Calculated properties

* Ti$_4$GaC$_3$ MAX phase, N replacing C (site 2 of 2), with 16.7% nitrogen: r²SCAN lattice constant a 3.071 Å, lattice constant c 23.08 Å, mean distance from the doped site to its 6 nearest neighbours 2.134 Å, change in volume per atom -1.060 %
* BaRhAl6 [P4/mmm]: r²SCAN lattice constant a 4.368 Å, lattice constant c 8.588 Å
* Hf$_8$C$_3$N$_2$ [C2/m, monoclinic]: r²SCAN lattice constant a 11.22 Å, lattice constant b 6.471 Å, lattice constant c 5.646 Å
* InBi (indium monobismuthide) [P4/nmm, tetragonal]: PBEsol lattice constant a 4.897 Å, lattice constant c 4.882 Å; vs measured: a = 5.01 Å (tetragonal P4/nmm, powder XRD refinement)
* pyrite-type SiN$_2$, Pt replacing Si, with 25% platinum: HSE06 lattice constant a 4.533 Å, mean distance from the doped site to its 6 nearest neighbours 2.013 Å, change in volume per atom 7.915 %
* Sr3GaO [Pm-3m]: r²SCAN lattice constant a 5.121 Å
* Mg$_3$Cd$_2$ZnTe$_6$ [P-4m2, tetragonal], As replacing Te (site 2 of 3), on 1 of 24 sublattice sites: r²SCAN lattice constant a 4.531 Å, lattice constant c 19.36 Å, mean distance from the doped site to its 4 nearest neighbours 2.611 Å, change in volume per atom -0.900 %
* Ti2NiAl3 [P63/mmc]: PBEsol lattice constant a 5.100 Å, lattice constant c 7.761 Å, density 4.472 g/cm³, mean distance to the nearest neighbour 2.569 Å, mean distance from Ni to its 6 nearest neighbours 2.442 Å
* WP$_2$ (tungsten diphosphide) [Cmc2$_1$, orthorhombic], Cr replacing W, on 1 of 12 sublattice sites: r²SCAN lattice constant a 3.166 Å, lattice constant b 11.15 Å, lattice constant c 4.978 Å, mean distance from the doped site to its 7 nearest neighbours 2.438 Å, change in volume per atom -0.955 %
* V$_4$W$_5$ [I4/mmm, tetragonal]: r²SCAN lattice constant a 9.235 Å, lattice constant c 3.090 Å
* 1T-NbSe2 [P-3m1], Sc substituting for Nb, 25% Sc: r2SCAN+D3(BJ) lattice constant a 3.575 Å, lattice constant c 6.139 Å, mean distance from the doped site to its 6 nearest neighbours 2.643 Å, change in volume per atom 3.506 %
* CsCaI$_3$ (caesium calcium iodide) [Cmcm, orthorhombic]: HSE06 lattice constant a 4.687 Å, lattice constant b 16.16 Å, lattice constant c 12.04 Å
* Ga$_7$As$_6$Sb [I-4m2, tetragonal]: r²SCAN lattice constant a 4.060 Å, lattice constant c 40.05 Å
* TaNi5 [Cmmm], Hf substituting for Ta, 1 in 6: r²SCAN lattice constant a 3.604 Å, lattice constant b 10.62 Å, lattice constant c 3.621 Å, mean distance from the doped site to its 12 nearest neighbours 2.582 Å, change in volume per atom 0.558 %
* Ti3Mo5 [C2/m]: r²SCAN lattice constant a 9.316 Å, lattice constant b 4.523 Å, lattice constant c 6.365 Å, density 8.227 g/cm³, mean distance to the nearest neighbour 2.676 Å, β of the conventional cell 110.3 °
* In2ZnNiRh4 [P4/mmm, tetragonal]: r²SCAN lattice constant a 4.369 Å, lattice constant c 6.171 Å